- A15 Nb3Sn (space group Pm-3n): PBE mean atomic volume 18.8 A^3/atom; vs lab value: volume 18.64 Å³/atom (diffraction)
- chalcanthite (CuSO₄·5H₂O): revPBE+D3 theoretical band gap 0.95 eV
- lead tantalum selenide (PbTaSe₂) (space group P6̄m2): SCAN longitudinal sound velocity 3.25 km/s, transverse acoustic velocity 1.63 km/s, Debye temperature θD 172 K; vs lab value: Debye temperature 145 K (single crystal, calorimetric, low-temperature heat capacity)
- calcium manganese oxide (CaMn₂O₄) (space group Pbcm): r²SCAN+D3 cell parameter a 3.146 Å, b lattice parameter 9.897 Å, length of lattice vector c 9.649 Å; vs lab value: a = 3.149, b = 9.98, c = 9.66 Å (280 K, diffraction, on the paper's own axes)
- chalcopyrite CdSiAs2 (space group I-42d): OFR2 mean atomic volume 23.6 A^3/atom
- thiospinel V₂CuS₄: rVV10 spin magnetic moment μS on the copper atom 0.00 μB, spin magnetic moment μS on the vanadium atom 1.17 μB
- SrBi2O6 (space group P-31m): r²SCAN0 cell parameter a 5.508 Å, length of lattice vector c 5.347 Å; vs lab value: a = 5.541, c = 5.34 Å (diffraction)
- CsCl-type RuSc: PBE0 cell parameter a 3.188 Å; vs lab value: a = 3.203 Å (CsCl type)
- alpha′-V₂NaO₅: r²SCAN+rVV10 (remark: in its own antiferromagnetic order) magnetic moment 0.00 μB/atom
- intermetallic CaBi₂ (space group Cmcm): revTPSS E_form -0.62 eV/atom
- manganese tetraboride (space group P2₁/c): PBEsol mean atomic volume 7.1 A^3/atom; vs lab value: MnB4 (C2/m): volume 7.33 Å³/atom (diffraction)
- cubic strontium titanate (space group Pm3̄m): r²SCAN+D3 mean atomic volume 11.8 A^3/atom; vs lab value: volume 11.91 Å³/atom (diffraction)
- chalcopyrite-type zinc tin phosphide: MS2 shear modulus (isotropic average) 41.1 GPa, orientation-averaged Young's modulus 104 GPa, isotropic Poisson's ratio 0.262, c11 108 GPa, c12 54.5 GPa, c13 54.4 GPa
- calcium metavanadate (space group C2/m), at the r2SCAN geometry: CAM-B3LYP theoretical minimum direct band gap 7.78 eV
- cubic V₄GaS₈: PBE+D3 spin magnetic moment μS on the vanadium atom 0.57 μB; vs lab value: V4GaS8 (rhombohedral lacunar spinel, R3m): ordered moment 0.22 μB (for V, 1.5 K, powder neutron diffraction)
- hexagonal titanium diboride: AM05 c33 475 GPa, c44 282 GPa, c66 305 GPa; vs lab value: C33 440 GPa (hexagonal, single crystal, 298 K), C44 262.6 GPa (single crystal, 300 K), C66 302.7 GPa (resonant ultrasound spectroscopy)
- rhenium trichloride (space group R3̄m): r²SCAN0 theoretical band gap 2.49 eV
- orthorhombic europium(III) fluoride: PBE E_form -3.60 eV/atom; vs lab value: formation enthalpy -1638 kJ/mol, or -4.2442 eV/atom
- rocksalt vanadium monoxide: vdW-DF-cx (remark: in its own antiferromagnetic order) magnetic moment 0.00 μB/atom
- geikielite (magnesium titanate): PBE0 cell parameter a 5.043 Å, length of lattice vector c 13.870 Å; vs lab value: a = 5.057, c = 13.903 Å (diffraction)
- Hg₃Se₂Br₂ (space group C2/m): HSE06, corrected for spin-orbit coupling theoretical band gap 2.48 eV; vs lab value: band gap 2.22 eV (direct)
- thallium silver telluride (TlAgTe₂) (space group I4̄m2): PBE0 cell parameter a 3.521 Å, length of lattice vector c 18.980 Å; vs lab value: a = 3.92, c = 15.22 Å (diffraction)
- barium gallium tin selenide (Ba₄Ga₄SnSe₁₂) (space group P4̄2₁c): PBEsol cell parameter a 13.631 Å, length of lattice vector c 6.411 Å; vs lab value: a = 13.607, c = 6.51 Å (tetragonal)
- AgPdI₃O₉ (space group P1̄): HSE06 (remark: it relaxed far from the starting structure) mean atomic volume 16.8 A^3/atom; vs lab value: volume 15.61 Å³/atom (173 K, diffraction)